Simulation summary

With PBE+D3(BJ), we obtain for Mo3ReS8 (Pmm2, orthorhombic) (-0.5% uniaxial strain along [100]) a maximum distance from Mo to its first-shell neighbors of 2.441 Å and an average transverse strain of 0.109 %.
Calculations on MnFePt6 (P4/mmm) with MACE-MPA-0 (machine-learned potential) yield a Hill-averaged shear modulus G_H of 91.17 GPa, a Young's modulus (Voigt–Reuss–Hill average) of 242.5 GPa, an elastic stiffness c11 of 329.9 GPa, an elastic stiffness c12 of 192.5 GPa, an elastic stiffness c13 of 192.4 GPa and an elastic stiffness c33 of 325.4 GPa.
With SevenNet-l3i5+D3(BJ) (machine-learned potential), we obtain for InSe (R3m, rhombohedral) a ΔH_f of -0.49 eV atom⁻¹. Experimentally, InSe (R3m) has a formation enthalpy of -118 kJ/mol (rhombohedral, 298 K).
Calculations on a freestanding sheet of VSeTe (-0.5% biaxial strain in its plane) with PBEsol yield a magnetic moment of 0.33 μB/atom.
With r²SCAN+rVV10, we obtain for Ag2H2OTe (Pm, monoclinic) a calculated band gap of 0.17 eV.
With PBEsol, we obtain for ZrHfSiO6 (P2, monoclinic) (at 0.5 GPa) an average volume per atom of 20.6 Å^3/atom.
With MACE-MPA-0 (machine-learned potential), we obtain for SnPN3 (Amm2, orthorhombic) a ΔH_f of -0.08 eV atom⁻¹.
Calculations on CaCO3 (Pnma, orthorhombic) with LDA yield an average electron effective mass of 1.29 m0.
Calculations on γ-TiH (P42/mmc, tetragonal) (at 10 GPa) with PBEsol yield a density of states N(E) averaged over approximately E_F ± 0.2 eV of 0.538 states/eV per atom and an average band velocity magnitude at E_F of 2.726 10⁵ m/s.
With WC, we obtain for HfSnO4 (Cmmm, orthorhombic) (at 7.5 GPa) an average volume per atom of 12.0 Å^3/atom.
With LDA, we obtain for MnSiCl6 (R3, rhombohedral) a highest spin moment of any atom of 4.336 μB.
Calculations on ordered GeS0.25Se0.75 (Pmc21, orthorhombic) (-1% uniaxial strain along [100]) with rev-vdW-DF2 yield a calculated band gap of 0.78 eV. In experiments on GeS0.25Se0.75 (alloy, Pnma), the band gap is 1.27 eV (nanostructure, diffuse reflectance).